Simulation summary

Task: estimate the r²SCAN result for Cu2GeS2Te (Imm2) (+1% uniaxial strain along [010]) (remark: without LO-TO splitting).
Answer: highest zone-center phonon frequency 362 cm⁻¹

Task: estimate the HSE03 result for HfV2O4 (I41/amd).
Answer: calculated band gap 2.89 eV

Q: What does DD-RSH-CAM give for CH5NO2 (Pc) (at 2 GPa)?
A: The calculated smallest direct gap is 9.479 eV.

Q: What does MN15-L give for BCLi (P-6m2)?
A: The density of states within about 0.2 eV of the Fermi level is 0.038 states/eV per atom.

Q: What does GGA-PBEsol give for Al4FeTi3 (P4/mmm)?
A: The volume is 14.7 Å³ per atom.

Q: What does r²SCAN give for Hf2InO (R3m)?
A: The volume is 16.7 Å³ per atom.

Task: estimate the vdW-DF3-opt1 result for rock-salt ScP (Fm-3m).
Answer: volume 18.2 Å³ per atom
When ScP (Fm-3m) is measured, the volume is 18.74 Å³/atom (diffraction).

Q: What does HSE give for AgAu6LiZn4 (I4/mmm)?
A: The calculated band gap is 0.00 eV.

Task: estimate the GGA-PBEsol result for FeN2 (Pnnm).
Answer: lowest optical phonon at the zone centre (negative if imaginary) 260.1 cm⁻¹

Task: estimate the HSE06+BSE result for O3RbTa (Pm-3m) (on the lattice of KTaO3).
Answer: refractive index at 589 nm with excitons 2.411

Q: What does r2SCAN+rVV10 give for GeSSe (P-3m1) (on the lattice of HfSSe) (remark: without LO-TO splitting)?
A: The highest zone-center phonon frequency is 337 cm⁻¹.

Q: What does LDA+SOC give for Cr4Se5Te3 (R3)?
A: The net magnetic moment is 0.79 μB per atom.

Task: estimate the HSE result for MoPd3 (P63/mmc).
Answer: calculated band gap 0.00 eV

Task: estimate the HSE result for CdIn4O8Zn (R3m) (+1.6% biaxial strain in the (0001) plane, other dimensions held) (remark: doubtful: two programs disagree under PBEsol).
Answer: energy relative to the unstrained cell 7.486 meV/atom

Q: What does MACE-MPA-0 (machine-learned potential) give for AlMn2Pd9 (P-3m1)?
A: The transverse speed of sound in a polycrystal is 2.329 km/s and the elastic Debye temperature is 313.7 K.

Q: What does SCAN+rVV10 give for O2Si (P6322) (+2.4% uniaxial strain along [0001], other dimensions held)?
A: The energy relative to the unstrained cell is 7.314 meV/atom and the uniaxial stress, positive in tension is 5.601 GPa.